{"compound": "CsLiZnTe2", "space_group": "I-4m2", "method": "HSEsol", "energy of formation [eV per atom]": -1.0}
{"compound": "Ba2LaTaO6", "space_group": "I4/m", "method": "hybrid DFT (HSE06)", "volume [Å³ per atom]": 16}
{"compound": "NaAlSe2", "space_group": "I-42d", "method": "hybrid DFT (HSE06)", "volume [Å³ per atom]": 27, "measured": "NaAlSe2 (C2/c): volume 24.88 Å³/atom (diffraction)"}
{"compound": "Sc3Ir3BeSi2", "space_group": "P-62m", "method": "DFT (r2SCAN)", "volume [Å³ per atom]": 15}
{"compound": "Ra3Dy4O9", "space_group": "R32", "system": "gap: HSE06, wavelength: 589, thickness: 500", "method": "PBE with independent particles and HSE06's gap, where absorption reaches 1 per μm", "photon energy at which absorption reaches 1 per μm [eV]": 4.53}
{"compound": "GaTaF6", "space_group": "R-3", "method": "DFT (r2SCAN)", "volume [Å³ per atom]": 18}
{"compound": "RaHfF6", "space_group": "Fm-3m", "method": "PBE0", "net moment [μB per atom]": 0.0}
{"compound": "LiCoPO4", "space_group": "Cc", "method": "r2SCAN+U", "largest atomic moment [μB]": 2.53, "magnetisation [T]": 0.00, "lead of parallel spins over the best other order [meV per magnetic atom]": -1.7, "measured": "LiCoPO4 (olivine, Pnma): ordered moment 3.35 μB (for Co); LiCoPO4 (olivine, orthorhombic, Pnma): saturation moment per atom 0.5143 μB (along b, pulsed-field magnetization)"}
{"compound": "CoThI5Br", "space_group": "P1", "method": "r2SCAN+U", "volume [Å³ per atom]": 42}
{"compound": "Cs3Ge2Cl9", "space_group": "P3m1", "method": "hybrid DFT (HSE06)", "calculated band gap [eV]": 2.3}
{"compound": "Cs2Fe2O3Cl2", "space_group": "R32", "method": "DFT (PBE)", "density [g/cm³]": 3.19, "energy above competing phases [meV/atom]": 34, "cohesive energy [eV/atom]": 4.18}
{"compound": "TaNS", "space_group": "P63mc", "method": "r2SCAN+rVV10", "energy of formation [eV per atom]": -1.1}
{"compound": "Li4AgI5", "space_group": "I-4", "method": "the Bethe-Salpeter equation (on r2SCAN's bands)", "binding energy of the lowest singlet exciton by the Bethe-Salpeter equation [eV]": 0.743, "height of the first bright exciton above the lowest singlet [meV]": 0.000, "separation of the lowest singlet from the first that isn't dark [meV]": 0.000, "total oscillator strength of the first bright exciton [per nm³]": 4.55, "best-polarised oscillator strength of the first bright exciton [per nm³]": 6.8, "height of the lowest singlet exciton above the lowest triplet [meV]": 474.7}
{"compound": "Ba3CrTe5", "space_group": "P63/mcm", "method": "DFT (r2SCAN)", "energy of formation [eV per atom]": -1.5}
{"compound": "Cs7Co2O6(O2)2", "space_group": "Fmmm", "method": "r2SCAN+U", "net moment [μB per atom]": 0.6}
{"compound": "BeCO3·H2O", "space_group": "Pc", "method": "hybrid DFT (HSE06)", "energy of formation [eV per atom]": -1.6}
{"compound": "Rb3As2Cl9", "space_group": "P-3m1", "method": "r2SCAN+rVV10", "energy of formation [eV per atom]": -1.6}
{"compound": "LuVO3 perovskite", "method": "DFT (r2SCAN)", "density [g/cm³]": 8.36, "energy above competing phases [meV/atom]": -15, "cohesive energy [eV/atom]": 6.77}
{"compound": "Pa3Pt2CuP3", "space_group": "P-6m2", "method": "DFT (r2SCAN)", "volume [Å³ per atom]": 19}
{"compound": "alpha-MnSe", "method": "hybrid DFT (HSE06)", "calculated least direct gap [eV]": 3.07, "measured": "MnSe (F-43m): band gap 3.4 eV (film)"}
{"compound": "Si5As2P2H8", "space_group": "C2", "method": "DFT (r2SCAN)", "density [g/cm³]": 2.13, "energy above competing phases [meV/atom]": 26, "cohesive energy [eV/atom]": 3.26}
{"compound": "LiTiCl3", "space_group": "C222", "method": "a study of an altermagnet's splitting in HSE06 (with r2SCAN+U+rVV10's k-mesh correction)", "remark": "from a coarse k-mesh", "mean altermagnetic splitting in HSE06 [eV]": 0.008}
{"compound": "LaRhAs", "space_group": "I41md", "method": "r2SCAN+rVV10", "density [g/cm³]": 8.05, "energy above competing phases [meV/atom]": -2, "cohesive energy [eV/atom]": 5.65, "states at Fermi level [per eV per atom]": 0.49}
{"compound": "ScP2", "space_group": "P21/c", "method": "derived from the RPA on formation and cohesion (on PBEsol's orbitals)", "formation energy of a compound per P atom by the RPA [eV]": -1.52}